How well do first-principles methods describe Ti2SiC MAX phase?

### Lattice constant a
| source | value | notes |
|---|---|---|
| expt. | 3.047 Å | powder XRD |
| r²SCAN | 3.047 Å | calculated |

### Lattice constant c
| source | value | notes |
|---|---|---|
| expt. | 12.804 Å | powder XRD |
| r²SCAN | 12.79 Å | calculated |